DFT results

When hexagonal TaCr2AlC2 (tantalum chromium aluminum carbide) in P63/mmc, No. 194 is calculated with PET-OMat-S (machine-learned potential), the lowest Γ-point phonon frequency excluding acoustic modes (imaginary reported as negative) is 48.02 cm^-1. When trigonal B5AlSb3As3 in P3m1, No. 156 is calculated with MACE-MPA-0 (machine-learned potential) (remark: doubtful: the cell is unstable against strain in DFT), the bulk modulus K is 111 GPa. We ran PET-OMAD-S (machine-learned potential) on Ca5In4Al in P4/mmm and found that its single-crystal elastic constant C44 is 38.89 GPa and its Poisson's ratio (Hill) is 0.290. When rhombohedral Fe2NiB3 (iron nickel boride) in R32, No. 155 (cell parameters taken from Fe2RuB3) is calculated with PBEsol+SOC, the density of states within about 0.2 eV of the Fermi energy is 0.650 states/eV per atom, the maximum atom-resolved spin moment is 0.729 μB and the maximum on-site orbital magnetic moment (absolute value) is 0.009 μB. We ran PBEsol on YZrTiNi9 in R3m (-2% biaxial strain in the (0001) plane) and found that its density of states within about 0.4 eV of the Fermi energy is 1.049 states/eV per atom, its strain energy Es is 11.82 meV atom⁻¹ and its average of the two in-plane principal stresses (tension taken as positive) is -7.762 GPa. When rhombohedral In4Cd3 intermetallic in R-3m, No. 166 (at 1.5 GPa) is calculated with PET-OMAD-S (machine-learned potential), the V/N is 23.3 Å^3/atom. We ran PBEsol on a freestanding sheet of GeSb2Te4 (+1% uniaxial strain along the shortest lattice vector) (remark: doubtful: the gap is so narrow that the bands may be inverted) and found that its electron effective mass m* is 0.10 m_0. When orthorhombic AgCu2MnSe4 (silver copper manganese selenide) in Fmm2, No. 42 is calculated with PBEsol, the V/N is 21.1 Å^3/atom. We ran r²SCAN on monoclinic La4InSbSe2 in P2/m, No. 10 and found that its bulk modulus K is 57 GPa. We ran DD-r2SCANH on monoclinic ZrGeO4 in Cm, No. 8 (cell parameters taken from TiGeO4) and found that its calculated electronic band gap is 6.33 eV. When orthorhombic CdSnBi2 intermetallic in Pmmn, No. 59 (cell parameters taken from HgSnBi2) is calculated with HSE06, the calculated electronic band gap is 0.00 eV. We ran rVV10 on KrF2 in Fm-3m (at 4 GPa) (remark: doubtful: a missing or small moment may come from starting with too little spin, or none) and found that its density of states within about 0.2 eV of the Fermi energy is 2.830 states/eV per atom, its mean magnitude of the group velocity on the Fermi surface is 1.033 10⁵ m/s and its enthalpy difference with respect to the I4/mmm structure is 653.9 meV atom⁻¹. When cubic MnIr2Sn intermetallic in Fm-3m, No. 225 (cell parameters taken from MnIr2Ga) is calculated with WC, the density of states within about 0.2 eV of the Fermi energy is 0.706 states/eV per atom, the mean magnitude of the group velocity on the Fermi surface is 2.862 10⁵ m/s, the spin polarisation near the Fermi level is -27.08 % and the maximum atom-resolved spin moment is 3.549 μB. We ran PBEsol+D3 on orthorhombic CTe2 in Pbcn, No. 60 and found that its V/N is 29.6 Å^3/atom. When tetragonal Ti2Ru2CoCuAl2 in I-4, No. 82 is calculated with PBEsol, the formation energy from the elements is -0.62 eV atom⁻¹. When triclinic C6H6N4O2 in P-1, No. 2 (under biaxial strain of +2% in the (100) plane) is calculated with rVV10, the V/N is 9.3 Å^3/atom. Experimentally, unstrained C6H6N4O2 (P-1) has a volume of 9.31 Å³/atom (153 K, diffraction).